Computed values

As measured, In0.5Ga0.5As (alloy, F-43m) has a band gap of 0.72 eV (polycrystal, 300 K, direct, n = 5e16 to 2.5e18 cm-3, photoconductivity). CuAu-type In0.5Ga0.5As (P = 6 GPa) was studied in AM05, where its calculated Eg (direct) equals 0.349 eV.

ordered Ge0.25Si0.75 (space group P3m1) ((0001)-plane biaxial strain: +2.4%) was studied in PBE0@PBE, where its calculated Eg (direct) equals 1.347 eV.

YGa2N3 (space group P3m1) was studied in GGA-PBEsol, where its calculated Eg (direct) equals 1.460 eV.

Within PBE0@PBE, ordered In0.25Ga0.25Al0.5N (space group Pm) is found to have a calculated Eg (direct) of 3.386 eV.

Within HSE06@PBE, ordered Hf0.5Zr0.5O2 (space group P-4m2) is found to have a calculated Eg (direct) of 6.446 eV.

Within mBJ, AlN2Y (space group P-4m2) is found to have a calculated Eg (direct) of 3.207 eV.

SnWO5 (space group I4mm) (at 8 GPa) was studied in HSE06@PBE, where its calculated Eg (direct) equals 4.305 eV.

When unstrained CdS (P63mc) is measured, the band gap is 2.4 eV (bulk). cadmium sulfide (space group P6_3mc) (lattice fixed to that of CdSe) was studied in HSE, where its calculated Eg (direct) equals 1.497 eV.

ordered Ba0.5Sr0.5Zr0.5Ti0.5O3 (space group Pmm2) (+1.5% strain along the [001] axis, no transverse cell relaxation) was studied in HSE, where its calculated Eg (direct) equals 4.016 eV.

Br2ClK (space group P4/mmm) was studied in GGA-PBEsol, where its calculated Eg (direct) equals 1.539 eV.

Within GGA-PBE, ordered MgGe0.5Si0.5P2 (space group I-4) (P = 10 GPa) is found to have a calculated Eg (direct) of 0.317 eV.

In experiments on In0.5Ga1.5O3 (alloy, monoclinic beta-Ga2O3 type (dominant), C2/m), the band gap is 4.55 eV (film). InGa3O6 (space group R3) (+2% biaxial strain in the (0001) plane, other dimensions held) was studied in GGA-PBEsol, where its calculated Eg (direct) equals 1.902 eV.

Within PBE+D3(BJ), BrCuHgS (space group Pmma) is found to have a calculated Eg (direct) of 0.487 eV.

Within HSE06@PBE, a sheet of SbI3 (-0.8% biaxial strain in its plane) is found to have a calculated Eg (direct) of 2.998 eV.

Bi2GeSb2Te7 (space group P3m1) ((0001)-plane biaxial strain: -0.8%) was studied in PBE0@PBE (remark: doubtful: the step to a band edge, which was taken from another method's bands, may not hold here), where its calculated Eg (direct) equals 0.939 eV.

When BN (hexagonal (h-BN), P63/mmc) is measured, the smallest direct gap is 6.4 eV (film, 300 K, photocurrent spectroscopy). h-boron nitride (space group P6_3/mmc) was studied in GW (G0W0 from PBE), where its calculated Eg (direct) equals 5.147 eV.

Sr2HfSnO6 (space group I4/m) was studied in PBEsol0, where its calculated Eg (direct) equals 6.210 eV.

CdGeH2O4 (space group Pm) ((001)-plane biaxial strain: -3%) was studied in r²SCAN, where its calculated Eg (direct) equals 2.181 eV.

ordered W0.5Mo0.5Te2 (space group Cm) was studied in rev-vdW-DF2, where its calculated Eg (direct) equals 0.992 eV.

Within DFT-LDA, ordered Mg0.2Cd0.4Zn0.4Te (space group Imm2) ((001)-plane biaxial strain: +2%) is found to have a calculated Eg (direct) of 1.012 eV.

ordered In0.75Al0.125Ga0.125Te (space group Amm2) was studied in GGA-PBE (remark: doubtful: the gap is so narrow that the bands may be crossed or inverted), where its calculated Eg (direct) equals 0.100 eV.

ordered Sn0.5Si0.5O2 (space group P6_3mc) was studied in PBE0@PBE, where its calculated Eg (direct) equals 5.688 eV.

Experimentally, Mo0.25W0.75S2 (alloy, P63/mmc) has an optical gap of 1.9 eV (1 layer, reflectance contrast at room temperature). Within GFN1-xTB (tight binding), ordered Mo0.25W0.75S2 (space group Imm2) ((010)-plane biaxial strain: -2%) is found to have a calculated Eg (direct) of 1.732 eV.

Within r2SCAN+D3(BJ), ordered MoSe1.25S0.75 (space group Cm) is found to have a calculated Eg (direct) of 1.576 eV.